1. (100) Ru₂YbGe₂ surface [I4/mmm], 4.2 Å slab: DFT (r2SCAN) surface energy 1.85 J/m^2
2. Al₂Mo₅W [P4̄m2], Mn_W defect, substitution level 1/4: r²SCAN+rVV10 ΔE_sub 0.73 eV
3. MgCd2Se3 [Imm2], (010) surface, 12.8 Å film: HSEsol theoretical smallest direct gap 2.426 eV
4. Sn₃Ge₇Si₆ [Cm], neutral V_Sn defect (site 2 of 3), 32-atom supercell, elemental reference states: DFT (r2SCAN) defect formation enthalpy ΔHf 1.97 eV
5. ZnNi₈Ir₂ [C2/m]: DFT-PBEsol frequency of the lowest Γ-point optical mode (negative values denote imaginary frequencies) 119.7 1/cm
6. Al₇Cu₃Ni₄ [Amm2]: MACE-MPA-0 (machine-learned potential) G_Hill 49.33 GPa, E_VRH 133.7 GPa, νH 0.355
7. (101̄1) Al₂SrGe₂O₈ surface [P3̄], 11.9 Å slab: DFT (LDA) (remark: doubtful: it includes the strain energy of another functional's geometry) surface energy 1.23 J/m^2
8. (112̄0) Cd₂Mg₂KAs₃ surface [R3̄m], 4.4 Å slab: hybrid DFT (HSE06) VBM depth below vacuum 4.65 eV
9. NbHf₅B₄ [P4/m]: hybrid DFT (HSE06) E_form -0.51 eV per atom
10. AuKRbSb [Amm2], Si_Sb defect (10-fold site), substitution level 1/8: DFT (r2SCAN) lattice constant a 6.780 angstrom, length of lattice vector b 10.70 angstrom, c lattice constant 7.894 angstrom, doped-site bond distance d_avg, averaged over the 2 nearest neighbours 2.395 angstrom, atomic volume change ΔΩ/Ω0 -0.885 %
11. 4H-PbI2 [P63mc], sheet, 4 layers: rev-vdW-DF2 VBM depth below vacuum 6.31 eV
12. Cs₂TeO₂F₄ [C2/m]: r²SCAN+D4 (remark: doubtful: it includes the strain energy of another functional's geometry) E_form -2.28 eV per atom
13. AcCN₂F [P2₁/m], neutral Cᵢ defect, 40-atom supercell, elemental reference states: DFT-PBEsol defect formation enthalpy ΔHf 4.24 eV
14. GaAl3P3As [Amm2], neutral P-on-Al antisite (next to 1 As and 3 P), 32-atom cell, from the pure elements: PET-MAD-S 1.6 (machine-learned potential) defect formation enthalpy ΔHf 2.92 eV
15. (100) CuFrO surface [Cmcm], 9.1 Å slab: HISS+SOC theoretical bandgap energy 1.91 eV
16. PtZrSi [P6₃mc], Fe_Pt defect, substitution level 1/12: DFT (r2SCAN) lattice constant a 4.184 angstrom, c lattice constant 6.737 angstrom, doped-site bond distance d_avg, averaged over the 7 nearest neighbours 2.494 angstrom, atomic volume change ΔΩ/Ω0 -0.994 %
17. Ir₁₂Hf₃Sc [P4/mmm], neutral V_Ir defect (site 3 of 5), 32-atom supercell, elemental reference states: vdW-DF2 (remark: doubtful: it includes the strain energy of another functional's geometry) defect formation enthalpy ΔHf 1.24 eV
18. InGa4BP6 [P3m1]: TASK theoretical largest Eg near the Fermi energy 0.707 eV, theoretical energy gap between occupied and unoccupied states 0.707 eV
19. SnSc₂MgN₄ [Pmm2], neutral V_Sc defect (site 2 of 2), 32-atom supercell: DFT-PBEsol (remark: doubtful: the moment doesn't fit the electron count, so bands are partly filled on this k-mesh) total spin magnetic moment of the cell 2.599 μ_B, largest on-site spin moment 0.465 μ_B
20. YSbO₃ [R3m]: hybrid DFT (HSE06) theoretical bandgap energy 4.79 eV
21. TiCoGe [Pnma]: PET-OMat-S (machine-learned potential) mean atomic volume 13.9 Å3/atom
22. Mg5CdGa2 [Amm2]: DFT-PBEsol calculated density 3.838 g/cm^3, average nearest-neighbor distance 2.847 angstrom, lattice constant a 8.827 angstrom, length of lattice vector b 3.215 angstrom, c lattice constant 11.38 angstrom, average bond length from Mg to its 12 closest atoms 3.095 angstrom
23. CoC4N6 [Pnnm]: EV93 largest on-site spin moment 0.916 μ_B; vs experiment: ordered moment 2.67 μB (for Co, neutron powder diffraction)
24. Pb3SnS3Se [R3m], (11-20) surface, 10.4 Å film: SG4 (remark: doubtful: the cell's symmetry or starting geometry may have kept it from a lower structure) theoretical smallest direct gap 0.901 eV
25. Ni₂Pt₃Ti₅Ge₅ [C2]: DFT (r2SCAN) lattice constant a 13.00 angstrom, length of lattice vector b 5.825 angstrom, c lattice constant 9.183 angstrom
26. Ca₈As₅Se [I4̄], Bi_As defect (site 1 of 2), substitution level 1/10: DFT (r2SCAN) density of states within about 0.4 eV of the Fermi energy 0.411 states/eV per atom
27. Ti₇HfN₈ [C2/m], Mo_Ti defect (site 4 of 4), substitution level 1/21: r²SCAN+SOC (remark: doubtful: it includes the strain energy of another functional's geometry) ΔE_sub 3.16 eV
28. SO₃ [P2₁/c]: GW (G₀W₀@r²SCAN) theoretical largest Eg near the Fermi energy 9.168 eV, theoretical energy gap between occupied and unoccupied states 9.168 eV
29. Cr₂FeO₄ [Cmcm]: OFR2 largest on-site spin moment 3.495 μ_B
30. BiPd₆La [P4/mmm], Sn_Bi defect, substitution level 1/4: optPBE-vdW density of states within about 0.4 eV of the Fermi energy 0.373 states/eV per atom
31. Nb₄Sr₃Ba₂O₁₅ [P3m1]: hybrid DFT (HSE06) theoretical bandgap energy 4.22 eV
32. PbInBa₂P, (010) slab, approximately 10 Å thick, indexed in the ordered unit cell, with Al on the outermost In sites: DFT (r2SCAN) electron affinity (EA) 2.81 eV